DFT results

| Crystal | Space group | Case | Method | Remark | Result | expt. |
|---|---|---|---|---|---|---|
| InScN2 | P3m1 | - | PET-OMat-S (machine-learned potential) | without LO-TO splitting | highest optical phonon frequency at Γ 557 cm-1 | - |
| rock salt NaCl | - | under uniaxial strain of -1% in the [001] direction | PET-MAD-S 1.6 (machine-learned potential) | - | volume 21.8 Å3/atom | unstrained NaCl (Fm-3m): volume = 21.99 Å³/atom (293 K, diffraction) |
| ordered GaSe0.625S0.375 | #156 | - | MACE-MPA-0+D3(BJ) (machine-learned potential) | without LO-TO splitting | highest optical phonon frequency at Γ 329 cm-1 | - |
| Al2 Li1 Rh1 | #225 | biaxial ε∥ = +2%, (001) plane | PET-OMat-S (machine-learned potential) | - | volume 13.9 Å3/atom | unstrained Al2 Li1 Rh1 (Fm-3m): volume = 13.35 Å³/atom (diffraction) |
| Mg1 O2 Sn1 | #6 | - | rev-vdW-DF2 | - | calculated Eg (direct) 1.819 eV | - |
| Ga3AlSb4 | Cm | +2.4% biaxial strain in the (001) plane, other dimensions held | r²SCAN | - | calculated band-gap energy 0.26 eV | - |
| ordered Sn0.5Ge0.5S | #11 | using the SnGeSe2 cell parameters | HSE06@PBE | - | calculated Eg (direct) 1.887 eV | - |
| KLaAsCl | R3m | - | PET-OMAD-S (machine-learned potential) | - | compression modulus 28 GPa | - |
| Cu1 In1 | #166 | pressurized to 10 GPa | PBEsol | - | volume 15.9 Å3/atom | - |
| In1 N4 Sc2 Y1 | #119 | - | LDA | - | effective mass of electrons 0.26 mₑ | - |
| Ba1 Ca1 Nb2 O6 | #123 | +3.6% [001]/[110] shear strain | PBE | - | calculated band-gap energy 0.00 eV | - |
| WMoO6 | P4/n | +2% uniaxial strain along [100], other dimensions held | PBEsol | - | harmonic average of the effective mass of holes over crystal directions 5.704 mₑ; strain energy 1.736 meV atom⁻¹; axial stress under uniaxial loading (tensile positive) 2.490 GPa | - |
| ordered In0.5Ga0.5N | #26 | under uniaxial strain of +0.75% in the [010] direction | PET-MAD-S 1.6 (machine-learned potential) | without LO-TO splitting | highest optical phonon frequency at Γ 656 cm-1 | - |
| K2BiNbO6 | Fm-3m | - | r²SCAN | - | calculated band-gap energy 0.72 eV | - |
| Li1 N1 Zn1 | #215 | - | LDA | - | effective mass of electrons 0.14 mₑ | - |
| ordered Zr0.5Ti0.5Si | #47 | - | r²SCAN | doubtful: it includes the strain energy of another functional's geometry | formation enthalpy -0.51 eV/atom | - |
| PtCoNiSi6 | I4mm | - | PET-OMat-S (machine-learned potential) | without LO-TO splitting | highest optical phonon frequency at Γ 391 cm-1 | - |
| rock-salt AgCl | Fm-3m | started as P21/m | PBE | - | average high-frequency dielectric constant 4.947; orientationally averaged refractive index in the long-wavelength limit 2.224; signed birefringence (nε − nω) 0.000 | electronic permittivity = 4.04 (NaCl type), refractive index = 2.0224 (at 1000 nm, 293 K) |
| Ge2 O8 Si1 Zr1 | #38 | - | PBE | - | theoretical density 5.289 g cm⁻³; avg. NN distance rNN 1.875 Å; length of lattice vector a 6.460 Å; cell length b 12.97 Å; cell length c 5.885 Å | - |
| Si1 Ti1 | #65 | biaxial ε∥ = +3%, (001) plane | LDA | - | average DOS within approximately ±0.2 eV of the Fermi level 0.613 states/eV per atom; mean biaxial stress (tension positive) 5.706 GPa | - |
| Al2 Ga1 In1 N4 | #156 | +3% [0001] uniaxial strain, lateral dimensions fixed | PBE | - | strain energy 11.24 meV atom⁻¹; axial stress under uniaxial loading (tensile positive) 9.846 GPa | - |
| Ni1 Te2 Zn1 | #164 | - | r²SCAN | doubtful: it includes the strain energy of another functional's geometry | formation enthalpy -0.08 eV/atom | - |
| WS3 | P4/nmm | - | GFN1-xTB (tight binding) | doubtful: it relaxed to a cell whose proportions differ from the given one's by over 8% | volume 26.9 Å3/atom | - |
| B2 Co5 Nb1 Sc2 | #127 | - | PBE | - | volume 11.8 Å3/atom | - |
| Ba1 O6 Sr1 Ti2 | #8 | biaxial ε∥ = +4.5%, (001) plane | rigid-ion Morse (force field) | doubtful | strain energy 32.16 meV atom⁻¹; mean biaxial stress (tension positive) 8.571 GPa | - |
| Y3CF5 | P-62m | - | HSE06@PBE | - | calculated band-gap energy 2.22 eV | - |
| Hf2Ti3O10 | R-3m | at 10 GPa | r2SCAN+rVV10 | - | calculated band-gap energy 1.92 eV | - |
| LiIrAu | Imma | -3.6% uniaxial strain along [100] | BLYP | - | average DOS within approximately ±0.2 eV of the Fermi level 0.346 states/eV per atom | - |
| Si6 Ta1 W2 | #21 | - | PET-OMat-S (machine-learned potential) | - | formation enthalpy -0.33 eV/atom | - |
| ordered Sc0.8In0.2N | #166 | biaxial ε∥ = -3%, (0001) plane | PBEsol | doubtful | strain energy 33.14 meV atom⁻¹ | - |
| Ga2Ir | P4/mmm | - | PBEsol | - | volume 17.2 Å3/atom | Ga2Ir (Cmcm): volume = 15.32 Å³/atom (diffraction) |
| MgCdAsCl | P-6m2 | - | PW91 | - | calculated band-gap energy 0.00 eV | - |